Calculated properties

When MnTaV2 (Immm, no. 71) is calculated with MACE-MPA-0 (machine-learned potential) (remark: without LO-TO splitting), the top optical phonon is 269 cm⁻¹. We ran PET-OMat-S (machine-learned potential) on Ru3Sc2Sn (P-3m1, no. 164) (remark: without LO-TO splitting) and found that its top optical phonon is 236 cm⁻¹. When SnTi3 (Pm-3m, no. 221) (biaxial ε_∥ = -1.6%, (001) plane) is calculated with PET-OMat-S (machine-learned potential) (remark: without LO-TO splitting), the top optical phonon is 251 cm⁻¹. When NiAs-type aluminum arsenide (P63/mmc, no. 194) (+2% strain applied along the [0001] axis) is calculated with BEEF-vdW (remark: without LO-TO splitting), the top optical phonon is 353 cm⁻¹. Experimentally, unstrained AlAs (zinc blende, F-43m) has a highest zone-centre phonon of 363 cm⁻¹ (Raman).